Computed values

Task: estimate the r²SCAN result for Cd3MnSe4 (P-43m, No. 215).
Answer: largest atomic magnetic moment 4.32 μB, magnetization 0.00 T and ferromagnetic stabilization energy relative to the lowest competing magnetic order -8 meV per magnetic atom

Task: estimate the GGA-PBE result for Cl2Eu9N2O6 (R-3m, No. 166).
Answer: largest atomic magnetic moment 6.57 μB, modulus of the electron spin polarization P(E_F) 100 % and ferromagnetic stabilization energy relative to the lowest competing magnetic order 6 meV per magnetic atom

Task: estimate the r²SCAN+U result for Co2VO4 (I41/amd).
Answer: largest atomic magnetic moment 2.58 μB

Q: What does r²SCAN+rVV10 give for Cs2CoO3 (Cmcm)?
A: The largest atomic magnetic moment is 2.75 μB, the magnetization is 0.00 T and the ferromagnetic stabilization energy relative to the lowest competing magnetic order is -369 meV per magnetic atom.

Q: What does r²SCAN+U give for MnNbSbO6 (P42nm)?
A: The largest atomic magnetic moment is 4.20 μB, the magnetization is 0.00 T and the ferromagnetic stabilization energy relative to the lowest competing magnetic order is -2.6 meV per magnetic atom.

Q: What does r²SCAN give for Ca2TiF6 (P-3m1)?
A: The largest atomic magnetic moment is 1.46 μB, the magnetization is 0.20 T and the ferromagnetic stabilization energy relative to the lowest competing magnetic order is 0.0 meV per magnetic atom.

Task: estimate the r²SCAN+U result for MnSe2O5 (Fdd2).
Answer: largest atomic magnetic moment 4.18 μB, magnetization 0.00 T and ferromagnetic stabilization energy relative to the lowest competing magnetic order -5 meV per magnetic atom

Task: estimate the r²SCAN result for BN2V (C2/m, No. 12).
Answer: largest atomic magnetic moment 1.48 μB and magnetization 0.00 T

Task: estimate the r²SCAN result for Gd3HCO2 (R-3m) (remark: the magnetic order is undecided).
Answer: largest atomic magnetic moment 6.93 μB, magnetization 0.00 T and ferromagnetic stabilization energy relative to the lowest competing magnetic order -2 meV per magnetic atom

Q: What does r²SCAN give for Mn2TiV2 (P4/nmm, No. 129)?
A: The largest atomic magnetic moment is 2.61 μB, the magnetization is 0.00 T and the modulus of the electron spin polarization P(E_F) is 0.0 %.

Q: What does PBE0 give for WF3 (tungsten(III) fluoride) (Pm-3m, No. 221)?
A: The largest atomic magnetic moment is 1.45 μB, the magnetization is 0.00 T and the ferromagnetic stabilization energy relative to the lowest competing magnetic order is -177 meV per magnetic atom.

Task: estimate the r²SCAN+rVV10 result for CrCs2FeS4 (C2/m, No. 12).
Answer: largest atomic magnetic moment 3.19 μB and magnetization 0.00 T

Task: estimate the GGA-PBE result for CrO3S (Pnma, No. 62).
Answer: largest atomic magnetic moment 2.97 μB, magnetization 0.00 T and ferromagnetic stabilization energy relative to the lowest competing magnetic order -33 meV per magnetic atom

Q: What does r²SCAN+D4 give for CuF2 (cupric fluoride) (Pbca, No. 61)?
A: The largest atomic magnetic moment is 0.74 μB, the magnetization is 0.00 T and the ferromagnetic stabilization energy relative to the lowest competing magnetic order is -22 meV per magnetic atom.
Experiment gives CuF2 (P21/c) an ordered moment of 0.75 μB (for Cu, at 1.9 K, by neutron diffraction, on a powder).

Q: What does r²SCAN give for Co4KO8 (P2_1/c, No. 14) (remark: the magnetic order is undecided)?
A: The largest atomic magnetic moment is 0.50 μB, the magnetization is 0.27 T and the modulus of the electron spin polarization P(E_F) is 100 %.

Task: estimate the r²SCAN+U+rVV10 result for I6MnTc (R3, No. 146).
Answer: largest atomic magnetic moment 4.57 μB, magnetization 0.00 T and ferromagnetic stabilization energy relative to the lowest competing magnetic order -19 meV per magnetic atom

Q: What does r²SCAN give for CuMn6Sb6 (P-62m, No. 189)?
A: The largest atomic magnetic moment is 3.91 μB, the magnetization is 0.98 T, the modulus of the electron spin polarization P(E_F) is 4 % and the ferromagnetic stabilization energy relative to the lowest competing magnetic order is 70 meV per magnetic atom.

Q: What does GGA-PBE give for AgF4Mn (R-3, No. 148)?
A: The largest atomic magnetic moment is 3.13 μB, the magnetization is 0.50 T and the ferromagnetic stabilization energy relative to the lowest competing magnetic order is 8 meV per magnetic atom.

Q: What does r²SCAN give for AgLa (Cmcm, No. 63)?
A: The largest atomic magnetic moment is 0.06 μB, the magnetization is 0.03 T, the modulus of the electron spin polarization P(E_F) is 13 % and the ferromagnetic stabilization energy relative to the lowest competing magnetic order is 5 meV per magnetic atom.

Q: What does GGA-PBE give for U2As3 (Pnma)?
A: The largest atomic magnetic moment is 1.71 μB, the magnetization is 0.00 T, the modulus of the electron spin polarization P(E_F) is 0.0 % and the ferromagnetic stabilization energy relative to the lowest competing magnetic order is -4 meV per magnetic atom.

Task: estimate the r²SCAN+U+rVV10 result for CrF4Na2 (P2_1/c, No. 14) (remark: the magnetic order is undecided).
Answer: largest atomic magnetic moment 3.09 μB, magnetization 0.54 T and ferromagnetic stabilization energy relative to the lowest competing magnetic order 0.0 meV per magnetic atom

Task: estimate the r²SCAN result for Cr2S4Sr (Imma, No. 74).
Answer: largest atomic magnetic moment 2.90 μB, magnetization 0.48 T and ferromagnetic stabilization energy relative to the lowest competing magnetic order 24 meV per magnetic atom

Task: estimate the r²SCAN+U result for molysite (iron(III) chloride) (R-3, No. 148).
Answer: largest atomic magnetic moment 4.06 μB, magnetization 0.00 T and ferromagnetic stabilization energy relative to the lowest competing magnetic order -2 meV per magnetic atom
In the lab, it shows an ordered moment of 4.3 μB (for Fe, 4.2 K).

Q: What does r²SCAN give for Sc2Ti2Fe2P3 (Amm2)?
A: The largest atomic magnetic moment is 2.25 μB, the magnetization is 0.00 T, the modulus of the electron spin polarization P(E_F) is 0.0 % and the ferromagnetic stabilization energy relative to the lowest competing magnetic order is -13 meV per magnetic atom.